DFT-HSE06 run on tetragonal silver copper scandium selenide (AgCuSc2Se4) [#121] finished: volume = 26.1 Å³/atom
r²SCAN+rVV10+SOC run on monoclinic Br2CaCl2InTl [#8] finished: volume = 30.9 Å³/atom
DFT-r2SCAN run on B20 MnSi [P213], +2.25% biaxial strain in the (001) plane finished: volume = 12.2 Å³/atom; vs experiment: unstrained MnSi (P213): volume 11.82 Å³/atom (diffraction)
HSEsol run on NiAg4Sn [C2/m] finished: volume = 16.5 Å³/atom
DFT-PBEsol run on MgPd2In [Fm-3m] finished: volume = 16.3 Å³/atom
SevenNet-l3i5 (machine-learned potential) run on Zr6PtSb2 [P-62m] finished: volume = 22.3 Å³/atom
DFT-r2SCAN run on RbO2Cl [Cmcm], +0.5% biaxial strain in the (001) plane finished: volume = 20.2 Å³/atom
PET-OMat-S (machine-learned potential) run on corundum-type manganese(III) oxide finished: volume = 10.8 Å³/atom; vs experiment: Mn2O3 (Ia-3): volume 10.43 Å³/atom (diffraction)
vdW-DF-C09 run on cubic ordered YSb0.75As0.25 [#221] finished: volume = 27.6 Å³/atom
WC run on ScAlGa [Cmcm] finished: volume = 18.0 Å³/atom
vdW-DF3-opt1 run on L12 Pd3Sn [#221] finished: volume = 15.9 Å³/atom; vs experiment: volume 15.71 Å³/atom (diffraction)
DFT-PBEsol run on orthorhombic yttrium niobate [#65] finished: volume = 13.1 Å³/atom; vs experiment: YNbO4 (C2/c): volume 12.22 Å³/atom (diffraction)
HISS+SOC run on trigonal potassium sodium tantalum oxide (K2NaTa3O9) [#164] finished: volume = 12.4 Å³/atom
mBEEF run on hexagonal NbAl2 intermetallic [#191] finished: volume = 15.9 Å³/atom
mBEEF run on hexagonal Ti6HfAl intermetallic [#187] finished: volume = 17.4 Å³/atom
DFT-HSE06 run on orthorhombic copper tin telluride (Cu2SnTe3) [#44] finished: volume = 29.0 Å³/atom
GFN1-xTB (tight binding) run on tetragonal As2In6P3Sb [#115] finished: volume = 28.2 Å³/atom
DFT-PBEsol run on monoclinic AsO8SbV2 [#3] finished: volume = 16.2 Å³/atom
r²SCAN+SOC run on tetragonal LuScZnIn intermetallic [#139], -3% biaxial strain in the (110) plane finished: volume = 21.0 Å³/atom
DFT-HSE06 run on trigonal BrCa2H3 [#164] finished: volume = 15.1 Å³/atom
r²SCAN+rVV10+SOC run on orthorhombic C3Ge7 [#44] finished: volume = 15.7 Å³/atom
GFN1-xTB (tight binding) run on Al5P3As2 [Imm2], at 2 GPa finished: volume = 20.9 Å³/atom
DFT-r2SCAN run on tetragonal BCaIr2P [#107] finished: volume = 15.5 Å³/atom
PET-OMAD-S (machine-learned potential) run on tetragonal ordered Zr0.5Ti0.5AgSi2 [#99] finished: volume = 15.7 Å³/atom